Simulation summary

Hf2VCN2 (space group Imm2, #44) ((010)-plane biaxial strain: -4.5%) was studied in WC (remark: not the ground state; doubtful), where its average DOS within approximately ±0.2 eV of the Fermi level equals 0.473 states/eV per atom.
La2RuAlO6 (space group R-3, #148) was studied in DFT (PBEsol), where its average DOS within approximately ±0.2 eV of the Fermi level equals 0.448 states/eV per atom, its degree of spin polarisation around E_F equals -86.98 % and its maximum spin magnetic moment on a single atom equals 0.545 μB.
Within rSCAN, HfNbCr2Al2C2 (space group P3m1, #156) (with the lattice vectors of NbMoCr2Al2C2) is found to have an average DOS within approximately ±0.2 eV of the Fermi level of 0.445 states/eV per atom.
Within DFT (PBEsol), Fe2Co3Ni3 (space group Pmmm, #47) is found to have an average DOS within approximately ±0.2 eV of the Fermi level of 0.824 states/eV per atom, a degree of spin polarisation around E_F of -54.02 % and a maximum spin magnetic moment on a single atom of 2.661 μB.
Within revTPSS, Hf2Ta3C5 (space group R-3m) (-1% uniaxial strain along [1-100]) is found to have an average DOS within approximately ±0.2 eV of the Fermi level of 0.248 states/eV per atom.
Ti7V (space group P-6m2) was studied in DFT (PBEsol), where its average DOS within approximately ±0.2 eV of the Fermi level equals 1.349 states/eV per atom.
Within DFT (LDA), NbO2 (space group I41/amd, #141) is found to have an average DOS within approximately ±0.2 eV of the Fermi level of 0.239 states/eV per atom.
HfTaAlC (space group P-3m1, #164) ([0001] axis strained uniaxially by -2.4%) was studied in DFT (PBEsol), where its average DOS within approximately ±0.2 eV of the Fermi level equals 0.299 states/eV per atom.
Within DFT (PBEsol), rutile WO2 (space group P42/mnm) (-1% biaxial strain in the (110) plane) is found to have an average DOS within approximately ±0.2 eV of the Fermi level of 0.228 states/eV per atom and a mean in-plane normal stress in the tension-positive convention of -8.483 GPa.
Within DFT (PBE), TaN (space group P63mc, #186) is found to have an average DOS within approximately ±0.2 eV of the Fermi level of 0.213 states/eV per atom, a Fermi velocity averaged over the Fermi surface of 2.889 10⁵ m/s and a relative energy E_rel (reference: P-62m structure) of 406.5 meV per atom.
Within revTPSS, Hf3ZrC2N2 (space group Pm) is found to have an average DOS within approximately ±0.2 eV of the Fermi level of 0.243 states/eV per atom.
FeCoNi2 (space group Pmmm) (-1% biaxial strain in the (001) plane) was studied in DFT (LDA), where its average DOS within approximately ±0.2 eV of the Fermi level equals 0.844 states/eV per atom, its Fermi velocity averaged over the Fermi surface equals 2.910 10⁵ m/s, its degree of spin polarisation around E_F equals -65.18 % and its maximum spin magnetic moment on a single atom equals 2.754 μB.
WCrGe2Si2 (space group Amm2, #38) ((100)-plane biaxial strain: +1%) was studied in DFT (LDA) (remark: doubtful), where its average DOS within approximately ±0.2 eV of the Fermi level equals 0.177 states/eV per atom.
L10 FePt (space group P4/mmm, #123) was studied in DFT (PBEsol), where its average DOS within approximately ±0.2 eV of the Fermi level equals 0.642 states/eV per atom, its Fermi velocity averaged over the Fermi surface equals 5.172 10⁵ m/s, its degree of spin polarisation around E_F equals -35.56 % and its maximum spin magnetic moment on a single atom equals 2.841 μB. In the lab, it shows an ordered moment of 2.8 μB (for Fe, by neutron diffraction, on a bulk sample).
Al2NP (space group P-3m1, #164) was studied in DFT (r2SCAN), where its average DOS within approximately ±0.2 eV of the Fermi level equals 0.280 states/eV per atom and its Fermi velocity averaged over the Fermi surface equals 10.20 10⁵ m/s.
Mn2CoNi (space group P2/m) (-1.2% biaxial strain in the (001) plane) was studied in DFT (PBEsol), where its average DOS within approximately ±0.2 eV of the Fermi level equals 1.564 states/eV per atom, its Fermi velocity averaged over the Fermi surface equals 2.671 10⁵ m/s, its strain energy equals 6.267 meV per atom and its mean in-plane normal stress in the tension-positive convention equals -8.530 GPa.